Computed values

Within EAM (force field), WAu5 (Cmmm) (remark: doubtful: it relaxed to a cell whose proportions differ from the given one's by over 8%) is found to have a cell volume per atom of 17.3 Å³/atom.
MgSeO4 (I-4) ((001) plane strained biaxially by +0.75%) was studied in r2SCAN, where its cell volume per atom equals 18.6 Å³/atom.
Within r2SCAN, AgHg2InTe3Se (Cm) is found to have a cell volume per atom of 33.2 Å³/atom.
K4CuP2S8 (P-1) was studied in PBEsol, where its cell volume per atom equals 25.4 Å³/atom.
Within N12, Cu2CdSnSeTe3 (Cm) (uniaxially strained by +3% along [010]) is found to have a cell volume per atom of 28.7 Å³/atom.
Experimentally, Zr2Co (I4/mcm) has a volume of 18.62 Å³/atom (diffraction). Within LDA, Zr2Co (I4/mcm) is found to have a cell volume per atom of 17.1 Å³/atom.
Within SevenNet-0 (machine-learned potential), HfMoSi2C4 (P3m1) is found to have a cell volume per atom of 12.4 Å³/atom.
Ba6MgZnO8 (R32) was studied in HISS+SOC, where its cell volume per atom equals 18.5 Å³/atom.
Within WC, LaYC4 (Cmmm) is found to have a cell volume per atom of 15.1 Å³/atom.
Experiment gives unstrained CoSn2 (I4/mcm) a volume of 18.42 Å³/atom (diffraction). Within PBEsol, CoSn2 (I4/mcm) (uniaxially strained by -3% along [110]) is found to have a cell volume per atom of 17.5 Å³/atom.
Measurements on AlN (P63mc) find a volume of 10.43 Å³/atom (diffraction). AlN (F-43m) was studied in PET-MAD-S 1.6 (machine-learned potential), where its cell volume per atom equals 10.4 Å³/atom.
Experimentally, TaNi2 (I4/mmm) has a volume of 13.11 Å³/atom (diffraction). Within HSEsol, TaNi2 (Fd-3m) is found to have a cell volume per atom of 12.3 Å³/atom.
Experiment gives unstrained Ag3Sn (Pmmn) a volume of 18.49 Å³/atom (diffraction). orthorhombic Ag3Sn ((001) plane strained biaxially by +2%) was studied in PBEsol, where its cell volume per atom equals 18.5 Å³/atom.
SrCa5Se6 (C2/m) was studied in HSE12+SOC, where its cell volume per atom equals 27.0 Å³/atom.
Mg4PdGa (I422) was studied in HSE12s+SOC, where its cell volume per atom equals 19.4 Å³/atom.
Measurements on HgBr2 (Cmc21) find a volume of 32.73 Å³/atom (diffraction). HgBr2 (P3m1) was studied in r2SCAN+rVV10, where its cell volume per atom equals 29.3 Å³/atom.
Within PBEsol, Sm3YO4Br4 (I4mm) is found to have a cell volume per atom of 20.4 Å³/atom.
As measured, Ba3In2O6 (I4/mmm) has a volume of 17.29 Å³/atom (diffraction). Within PBEsol, Ba3In2O6 (I4/mmm) is found to have a cell volume per atom of 17.1 Å³/atom.
In experiments on GeO2 (P42/mnm), the volume is 9.20 Å³/atom (diffraction). Within MACE-MPA-0 (machine-learned potential), rutile GeO2 (P42/mnm) is found to have a cell volume per atom of 9.7 Å³/atom.
Within PET-OMat-S (machine-learned potential), Y2CuAu (Fm-3m) is found to have a cell volume per atom of 22.2 Å³/atom.
Within LDA, PbZn3Te4 (R3m) is found to have a cell volume per atom of 30.7 Å³/atom.
Within PET-OMAD-S (machine-learned potential), NaLiBeS2 (Ima2) is found to have a cell volume per atom of 16.5 Å³/atom.
SrMg3Si2 (Pn-3m) was studied in PET-OMat-S (machine-learned potential), where its cell volume per atom equals 25.9 Å³/atom.
Ni2Si3 (P63/mmc) was studied in AM05, where its cell volume per atom equals 12.7 Å³/atom.
Within TM, ScIn2N3 (Immm) is found to have a cell volume per atom of 12.3 Å³/atom.
Within HSE06, In2Al5P3As4 (R3m) is found to have a cell volume per atom of 23.3 Å³/atom.
Within SCAN+rVV10, TiAl2Si (Cmcm) is found to have a cell volume per atom of 15.2 Å³/atom.
cubic K2SiH6 (Fm-3m) was studied in r2SCAN, where its cell volume per atom equals 12.9 Å³/atom.
In3GaSeS3 (Pm) was studied in PBEsol (remark: doubtful: it relaxed to a cell whose proportions differ from the given one's by over 8%), where its cell volume per atom equals 22.9 Å³/atom.
Within MACE-MPA-0 (machine-learned potential), TaNb5S6 (P-31m) ((0001) plane strained biaxially by +1%) is found to have a cell volume per atom of 15.9 Å³/atom.
Within BEEF-vdW, V5Pb (Cmmm) is found to have a cell volume per atom of 15.2 Å³/atom.
Experiment gives unstrained TiNiGa (P-62m) a volume of 14.08 Å³/atom (diffraction). TiNiGa (P-62m) ((10-10) plane strained biaxially by +1%) was studied in MACE-MPA-0 (machine-learned potential), where its cell volume per atom equals 14.1 Å³/atom.